Calculated properties

When Ca3WO6 (P21/c) is measured, the band gap is 3.6 eV (powder, diffuse reflectance). We ran HSE06 on double perovskite tricalcium tungstate and found that its computed electronic band gap is 4.76 eV. We ran HSE06 on hafnium sulphate (space group Pnma, No. 62) and found that its computed electronic band gap is 6.23 eV. We ran DD-RSH-CAM with spin-orbit coupling on AgV₃O₈ (space group P2₁/m, No. 11) and found that its computed electronic band gap is 3.10 eV. When La₄Te₇ (space group P-4b2, No. 117) is calculated with HSE06, the computed electronic band gap is 0.00 eV. When HgBe₂Te₃ (space group Cc, No. 9) is calculated with HSE06, the computed electronic band gap is 2.13 eV. When Y₆In₂O (space group Fm-3m, No. 225) is calculated with r2SCAN, the computed electronic band gap is 0.00 eV. When aluminium tantalate (space group Pbcn, No. 60) is calculated with G0W0 with spin-orbit coupling, the computed electronic band gap is 5.48 eV. We ran HSE06 on Cs3Nd(PO4)2 (space group P21/m) (remark: 4f levels left out) and found that its computed electronic band gap is 6.55 eV. We ran HSE06 on Ba₂Hf₇O₁₆ (space group R-3, No. 148) and found that its computed electronic band gap is 5.71 eV. When ZnTiN2 (space group P3m1) is calculated with HSE06, the computed electronic band gap is 2.15 eV. As measured, HfSiO4 (amorphous) has a band gap of 6.0 eV. When hafnium orthosilicate (space group I4₁/amd, No. 141) is calculated with DD-RSH-CAM with spin-orbit coupling, the computed electronic band gap is 8.95 eV. Experiment gives GaP (wurtzite, P63mc) a band gap of 2.13 eV (nanostructure, 4 K). We ran HSE06 on wurtzite GaP (space group P63mc) and found that its computed electronic band gap is 2.17 eV. We ran r²SCANh on Ag₂CdSiSe₄ (space group I-42m, No. 121) and found that its computed electronic band gap is 1.37 eV. When BaMn2Ge2 (space group I4/mmm) is calculated with r2SCAN, the computed electronic band gap is 0.00 eV. When ScSbO₃ (space group R3m, No. 160) is calculated with r2SCAN, the computed electronic band gap is 3.93 eV. When Ca3Sn2O7 (space group Cmc21) is calculated with HSE06, the computed electronic band gap is 4.53 eV. We ran r2SCAN on CuPdF4 (space group P21/c) and found that its computed electronic band gap is 0.62 eV. When AgAuS2 (space group C2/m) is calculated with HSE06, the computed electronic band gap is 0.64 eV. We ran HSE06 on Cu₂ZnGeTeS₃ (space group Cm, No. 8) and found that its computed electronic band gap is 1.22 eV. We ran HSE06 on ScIn3S6 (space group R3) and found that its computed electronic band gap is 2.38 eV. When HgCdTeSe (space group R3m, No. 160) is calculated with HSE06, the computed electronic band gap is 0.40 eV. When BeZnSi2P4 (space group I-4) is calculated with r2SCAN, the computed electronic band gap is 1.56 eV. Measurements on Cu2CdSnS4 (I-42m) find a band gap of 1.39 eV (tetragonal). When stannite CCdTS is calculated with HSE06, the computed electronic band gap is 1.07 eV. We ran HSE06 on ScTe₅ (space group P2₁/c, No. 14) and found that its computed electronic band gap is 0.91 eV. When Ba₃NF₃ (space group P2₁/m, No. 11) is calculated with HSE06, the computed electronic band gap is 2.28 eV. When zirconium orthogermanate (space group I4₁/a, No. 88) is calculated with HSE06, the computed electronic band gap is 5.81 eV. Experiment gives Nb2O5 (phase not stated) a band gap of 3.4 eV (n-type). We ran HSE06 on Nb2O5 (space group Cmmm) and found that its computed electronic band gap is 2.87 eV. We ran r2SCAN on Ta₂W (space group I4/mmm, No. 139) (NM calculation) and found that its computed electronic band gap is 0.00 eV. Experiment gives BiNbO4 (Pnna) a band gap of 3.08 eV (powder, diffuse reflectance). We ran HSE06 on α-bismuth orthoniobate and found that its computed electronic band gap is 4.43 eV. When CdInSbTe (space group R3m) is calculated with HSE06, the computed electronic band gap is 0.81 eV. As measured, Cd4GeS6 (Cc) has a band gap of 2.52 eV. When cadmium thiogermanate (space group Cc, No. 9) is calculated with HSE06, the computed electronic band gap is 2.43 eV. When ScBO₂Se (space group Cmc2₁, No. 36) is calculated with HSE06, the computed electronic band gap is 2.54 eV.